DFT results

When MgLa$_{3}$N [P4/mmm, no. 123] is calculated with DFT-LDA, the near-Fermi-level density of states (DOS, window half-width ≈ 0.2 eV) is 0.864 states/eV per atom.
When Pt$_{4}$Rh$_{3}$Ru [P4/mmm, no. 123] is calculated with revTPSS, the near-Fermi-level density of states (DOS, window half-width ≈ 0.2 eV) is 1.209 states/eV per atom.
We ran WC on TaNi2Si2 [I4/mmm] and found that its near-Fermi-level density of states (DOS, window half-width ≈ 0.2 eV) is 0.493 states/eV per atom.
When ZnCuAgSr [R3m, no. 160] is calculated with DFT (r2SCAN), the near-Fermi-level density of states (DOS, window half-width ≈ 0.2 eV) is 0.423 states/eV per atom, the mean Fermi velocity ⟨v$_{F}$⟩ is 7.790 10⁵ m/s, the directionally averaged bare plasma frequency is 6.053 eV, the bare in-plane plasma frequency ω$_{p}$,ab is 7.016 eV, the orientation-averaged ρλ product is 12.21 10⁻¹⁶ Ω m² and the in-plane ρ$_{0}$ × λ (⊥ c) is 9.455 10⁻¹⁶ Ω m².
When SnCu$_{2}$Ti [P4/mmm, no. 123] (with the lattice vectors of TiCu$_{2}$Ge) is calculated with r2SCAN+rVV10, the near-Fermi-level density of states (DOS, window half-width ≈ 0.2 eV) is 0.596 states/eV per atom and the mean Fermi velocity ⟨v$_{F}$⟩ is 3.637 10⁵ m/s.
We ran DFT-LDA on HfRhCo4 [F-43m] (on the lattice of NbRhCo4) and found that its near-Fermi-level density of states (DOS, window half-width ≈ 0.2 eV) is 1.485 states/eV per atom, its spin polarization near the Fermi level is -58.19 % and its highest spin magnetic moment among all atomic sites is 1.337 Bohr magnetons.
We ran HSE03 on CrZr$_{2}$N [R$\bar{3}$m, no. 166] and found that its near-Fermi-level density of states (DOS, window half-width ≈ 0.2 eV) is 0.451 states/eV per atom, its spin polarization near the Fermi level is 12.94 % and its highest spin magnetic moment among all atomic sites is 4.243 Bohr magnetons.
When Al$_{5}$P$_{2}$As$_{2}$Bi [R3m, no. 160] ((0001)-plane biaxial strain: -1%) is calculated with r2SCAN+SOC, the near-Fermi-level density of states (DOS, window half-width ≈ 0.2 eV) is 0.070 states/eV per atom.
When CuGeNS [P6$_{3}$mc, no. 186] is calculated with DFT-LDA, the near-Fermi-level density of states (DOS, window half-width ≈ 0.2 eV) is 0.203 states/eV per atom.
When In$_{3}$ZnAg$_{4}$La$_{2}$ [Amm2, no. 38] is calculated with DFT-LDA (remark: doubtful), the near-Fermi-level density of states (DOS, window half-width ≈ 0.2 eV) is 0.682 states/eV per atom.
We ran DFT (r2SCAN) on LaScSe2 [P4/mmm] and found that its near-Fermi-level density of states (DOS, window half-width ≈ 0.2 eV) is 0.731 states/eV per atom, its mean Fermi velocity ⟨v$_{F}$⟩ is 5.264 10⁵ m/s, its directionally averaged bare plasma frequency is 5.151 eV, its bare in-plane plasma frequency ω$_{p}$,ab is 5.144 eV, its unscreened plasma frequency along c is 5.164 eV and its orientation-averaged ρλ product is 11.34 10⁻¹⁶ Ω m².
We ran rev-vdW-DF2 on ThCr2Si2-type Rh$_{2}$SrAs$_{2}$ ([001] axis strained uniaxially by +3.6%) and found that its near-Fermi-level density of states (DOS, window half-width ≈ 0.2 eV) is 0.560 states/eV per atom, its strain-induced change in total energy is 3.536 meV per atom and its stress along the uniaxial loading direction (positive for tension) is 1.807 GPa.
When GaCoNi$_{2}$ [F$\bar{4}$3m, no. 216] is calculated with MS2, the near-Fermi-level density of states (DOS, window half-width ≈ 0.2 eV) is 0.796 states/eV per atom, the mean Fermi velocity ⟨v$_{F}$⟩ is 3.849 10⁵ m/s, the spin polarization near the Fermi level is -51.05 % and the highest spin magnetic moment among all atomic sites is 1.659 Bohr magnetons.
When TaSi [P$\bar{6}$m2, no. 187] (with the lattice vectors of TaAs) is calculated with hybrid DFT (HSE06), the near-Fermi-level density of states (DOS, window half-width ≈ 0.2 eV) is 0.703 states/eV per atom and the mean Fermi velocity ⟨v$_{F}$⟩ is 3.710 10⁵ m/s.
When bismuth oxytelluride (Bi$_{2}$O$_{2}$Te) [I4/mmm, no. 139] ((110)-plane biaxial strain: +1.6%) is calculated with DFT (PBEsol), the near-Fermi-level density of states (DOS, window half-width ≈ 0.2 eV) is 0.067 states/eV per atom, the strain-induced change in total energy is 4.656 meV per atom and the average of the two in-plane principal stresses (tension taken as positive) is 2.263 GPa.
When AlVW [P3m1] is calculated with DFT (r2SCAN), the near-Fermi-level density of states (DOS, window half-width ≈ 0.2 eV) is 0.346 states/eV per atom, the mean Fermi velocity ⟨v$_{F}$⟩ is 4.261 10⁵ m/s, the directionally averaged bare plasma frequency is 3.781 eV, the bare in-plane plasma frequency ω$_{p}$,ab is 4.026 eV, the unscreened plasma frequency along c is 3.236 eV and the orientation-averaged ρλ product is 18.14 10⁻¹⁶ Ω m².
When Cr$_{7}$Ge [Pm$\bar{3}$, no. 200] ((001)-plane biaxial strain: -1%) is calculated with DFT (r2SCAN), the near-Fermi-level density of states (DOS, window half-width ≈ 0.2 eV) is 0.765 states/eV per atom, the strain-induced change in total energy is 4.129 meV per atom and the average of the two in-plane principal stresses (tension taken as positive) is -5.829 GPa.
When α-aluminum is calculated with WC, the near-Fermi-level density of states (DOS, window half-width ≈ 0.2 eV) is 0.380 states/eV per atom, the mean Fermi velocity ⟨v$_{F}$⟩ is 14.89 10⁵ m/s, the directionally averaged bare plasma frequency is 12.41 eV and the orientation-averaged ρλ product is 5.045 10⁻¹⁶ Ω m². Experiment gives Al (Fm-3m) a plasma energy of 14.75 eV (fcc, optical) and a product of resistivity and mean free path of 7.6 10⁻¹⁶ Ω m² (single crystal, by Fuchs' model, residual resistivity against thickness).
When Al$_{7}$AgY$_{2}$ [P$\bar{4}$m2, no. 115] is calculated with DFT (PBEsol), the near-Fermi-level density of states (DOS, window half-width ≈ 0.2 eV) is 0.397 states/eV per atom, the Hill shear modulus is 29.15 GPa, the Hill-averaged Young's modulus is 78.11 GPa, the elastic modulus C$_{11}$ is 113.2 GPa, the elastic modulus C$_{12}$ is 62.90 GPa and the elastic modulus C$_{13}$ is 60.44 GPa.
When W$_{3}$Ti$_{2}$CN$_{4}$ [P3m1, no. 156] is calculated with DFT (r2SCAN), the near-Fermi-level density of states (DOS, window half-width ≈ 0.2 eV) is 0.398 states/eV per atom.
When Ag$_{4}$NiRh [Pmmm, no. 47] is calculated with DFT (PBEsol), the near-Fermi-level density of states (DOS, window half-width ≈ 0.2 eV) is 0.796 states/eV per atom, the spin polarization near the Fermi level is -18.56 %, the Hill shear modulus is 46.92 GPa, the Hill-averaged Young's modulus is 127.7 GPa, the highest spin magnetic moment among all atomic sites is 0.471 Bohr magnetons and the ν$_{H}$ is 0.360.
We ran DFT (PBEsol) on PtAu5 [Cmmm] and found that its near-Fermi-level density of states (DOS, window half-width ≈ 0.2 eV) is 0.328 states/eV per atom.
We ran DFT (PBEsol) on Co$_{2}$LaB$_{2}$ [Fddd, no. 70] (with the lattice vectors of YCo$_{2}$B$_{2}$) and found that its near-Fermi-level density of states (DOS, window half-width ≈ 0.2 eV) is 0.425 states/eV per atom.
We ran DFT (PBEsol) on AgZn2Al [Pmmn] and found that its near-Fermi-level density of states (DOS, window half-width ≈ 0.2 eV) is 0.183 states/eV per atom.
When InPdPt [C2/m, no. 12] is calculated with hybrid DFT (HSE06), the near-Fermi-level density of states (DOS, window half-width ≈ 0.2 eV) is 0.239 states/eV per atom, the Hill shear modulus is 52.92 GPa, the Hill-averaged Young's modulus is 143.4 GPa, the ν$_{H}$ is 0.355, the polycrystalline longitudinal sound velocity is 4.115 km/s and the transverse acoustic velocity v$_{T}$ in polycrystalline form is 1.951 km/s.
We ran r2SCAN+D3(BJ)-ATM on V2Al [Cmcm] (+1% biaxial strain in the (010) plane) and found that its near-Fermi-level density of states (DOS, window half-width ≈ 0.2 eV) is 0.837 states/eV per atom, its strain-induced change in total energy is 1.637 meV per atom and its average of the two in-plane principal stresses (tension taken as positive) is 1.806 GPa.
When InPt$_{2}$Cd [Pmm2, no. 25] is calculated with SCAN, the near-Fermi-level density of states (DOS, window half-width ≈ 0.2 eV) is 0.255 states/eV per atom and the mean Fermi velocity ⟨v$_{F}$⟩ is 11.53 10⁵ m/s.
When VZr [P4/nmm, no. 129] is calculated with SOGGA, the near-Fermi-level density of states (DOS, window half-width ≈ 0.2 eV) is 1.150 states/eV per atom and the mean Fermi velocity ⟨v$_{F}$⟩ is 2.950 10⁵ m/s.
We ran r2SCAN+rVV10 on HfCuN$_{2}$ [P3m1, no. 156] and found that its near-Fermi-level density of states (DOS, window half-width ≈ 0.2 eV) is 0.867 states/eV per atom and its mean Fermi velocity ⟨v$_{F}$⟩ is 2.538 10⁵ m/s.
We ran DFT (PBEsol) on ordered Pt$_{2}$Ge$_{0.5}$Si$_{0.5}$ [P4/mmm, no. 123] and found that its near-Fermi-level density of states (DOS, window half-width ≈ 0.2 eV) is 0.278 states/eV per atom, its Hill shear modulus is 65.63 GPa, its Hill-averaged Young's modulus is 178.5 GPa, its elastic modulus C$_{11}$ is 293.8 GPa, its elastic modulus C$_{12}$ is 216.9 GPa and its elastic modulus C$_{13}$ is 169.1 GPa.
When GaAu$_{2}$BaGe [I$\bar{4}$m2, no. 119] ((110)-plane biaxial strain: -2.25%) is calculated with DFT (r2SCAN), the near-Fermi-level density of states (DOS, window half-width ≈ 0.2 eV) is 0.429 states/eV per atom, the strain-induced change in total energy is 4.791 meV per atom and the average of the two in-plane principal stresses (tension taken as positive) is -1.480 GPa.
We ran hybrid DFT (HSE06) on AuNbTi [P4/nmm, no. 129] ([100] axis strained uniaxially by +2.4%) and found that its near-Fermi-level density of states (DOS, window half-width ≈ 0.2 eV) is 0.664 states/eV per atom, its strain-induced change in total energy is 3.154 meV per atom and its stress along the uniaxial loading direction (positive for tension) is 2.807 GPa.